{"compound": "monoclinic ordered Sn0.25Si0.25Ge0.5O2", "space_group": "P2/m", "method": "rigid-ion Morse (force field)", "volume [Å³/atom]": 9.7}
{"compound": "tetragonal ordered CsSn0.5Ge0.5Br3", "space_group": "P4/mmm", "method": "GGA-PBEsol", "volume [Å³/atom]": 35.6}
{"compound": "trigonal BiSb5Te5Se", "space_group": "P3m1", "method": "PBE+D4", "volume [Å³/atom]": 30.7}
{"compound": "HfNbN2", "space_group": "P4/mmm", "method": "GGA-PBEsol", "volume [Å³/atom]": 10.9}
{"compound": "scheelite ZrGeO4", "observed": "volume 10.41 Å³/atom (diffraction)", "method": "rigid-ion Morse (force field)", "volume [Å³/atom]": 10.5}
{"compound": "trigonal Pt4Al2P3I3", "space_group": "P3m1", "method": "PET-OMAD-S (machine-learned potential)", "volume [Å³/atom]": 20.6}
{"compound": "tetragonal HfSnO4", "space_group": "P-421m", "method": "r²SCAN", "volume [Å³/atom]": 12.3}
{"compound": "monoclinic ordered Sn0.5Si0.5O2", "space_group": "Pc", "method": "GGA-PBEsol", "volume [Å³/atom]": 16.7}
{"compound": "orthorhombic LiInF4", "space_group": "Cmmm", "observed": "LiInF4 (Pbcn): volume 11.54 Å³/atom (diffraction)", "method": "rev-vdW-DF2", "volume [Å³/atom]": 12.6}
{"compound": "Ruddlesden-Popper Sr2FeO4", "method": "GGA-PBE", "volume [Å³/atom]": 13.3}
{"compound": "tetragonal ZnPb", "space_group": "P4/mmm", "method": "RPBE", "remark": "doubtful: the k-mesh, or the interpolation on it, may be too coarse", "volume [Å³/atom]": 25.3}
{"compound": "rhombohedral ordered Hf0.5Ti0.5Si", "space_group": "R-3m", "method": "PET-OMAD-S (machine-learned potential)", "remark": "doubtful: it relaxed to a cell whose proportions differ from the given one's by over 8%", "volume [Å³/atom]": 17.2}
{"compound": "monoclinic Hf2ZrS4Te2", "space_group": "C2/m", "method": "PET-OMAD-S+D3(BJ) (machine-learned potential)", "volume [Å³/atom]": 23.1}
{"compound": "hexagonal LaRhSn", "space_group": "P-62m", "method": "GGA-PBEsol", "volume [Å³/atom]": 22.3}
{"compound": "orthorhombic WO2F2", "space_group": "Cmcm", "method": "rev-vdW-DF2", "volume [Å³/atom]": 13.0}
{"compound": "trigonal ordered Ga0.5Al0.5Sb0.75P0.25", "space_group": "P3m1", "method": "PET-OMAD-S (machine-learned potential)", "volume [Å³/atom]": 26.4}
{"compound": "cubic ordered Na0.75Li0.25Cl", "space_group": "Pm-3m", "method": "GGA-PBE", "volume [Å³/atom]": 21.9}
{"compound": "rhombohedral KSn4P3O12", "space_group": "R3c", "observed": "volume 16.74 Å³/atom (293 K, diffraction)", "method": "r²SCAN", "volume [Å³/atom]": 17.0}
{"compound": "rhombohedral BiSbSeTe2", "space_group": "R3m", "method": "PBE+D3(BJ)", "volume [Å³/atom]": 30.7}
{"compound": "GaAlAsSb", "space_group": "Pmm2", "method": "GGA-PBE", "volume [Å³/atom]": 26.8}
{"compound": "triclinic YScGeSiO7", "space_group": "P1", "method": "r²SCAN", "volume [Å³/atom]": 12.6}
{"compound": "CrSi", "space_group": "P213", "observed": "volume 12.33 Å³/atom (diffraction)", "method": "GGA-PBEsol", "volume [Å³/atom]": 11.8}
{"compound": "MnZnPd2", "space_group": "Pmmm", "method": "GGA-PBE", "volume [Å³/atom]": 14.7}
{"compound": "orthorhombic MoSi2", "space_group": "Fmmm", "observed": "MoSi2 (I4/mmm): volume 13.42 Å³/atom (diffraction)", "method": "PET-OMAD-S (machine-learned potential)", "volume [Å³/atom]": 13.3}
{"compound": "trigonal V2NbB3", "space_group": "P-3m1", "method": "GGA-PBE", "volume [Å³/atom]": 10.7}
{"compound": "TiO2(B)", "space_group": "C2/m", "observed": "TiO2 (P42/mnm): volume 10.39 Å³/atom (diffraction)", "method": "SevenNet-0 (machine-learned potential)", "volume [Å³/atom]": 12.2}
{"compound": "alpha-GeSe", "observed": "volume 22.91 Å³/atom (diffraction)", "method": "rev-vdW-DF2", "volume [Å³/atom]": 23.6}
{"compound": "hexagonal LaCl3", "space_group": "P63/m", "method": "GGA-PBE", "volume [Å³/atom]": 27.3}
{"compound": "NaCl-type CaTe", "observed": "volume 31.93 Å³/atom (diffraction)", "method": "GGA-PBEsol", "volume [Å³/atom]": 31.2}
{"compound": "K5Sr2P3", "space_group": "I4/mmm", "method": "r²SCAN", "volume [Å³/atom]": 33.6}
{"compound": "monoclinic Ga4Al2As3NP2", "space_group": "C2", "method": "PET-OMAD-S (machine-learned potential)", "volume [Å³/atom]": 19.4}
{"compound": "orthorhombic ordered Zr0.5Ti0.5N", "space_group": "Pmmn", "method": "GGA-PBE", "volume [Å³/atom]": 10.9}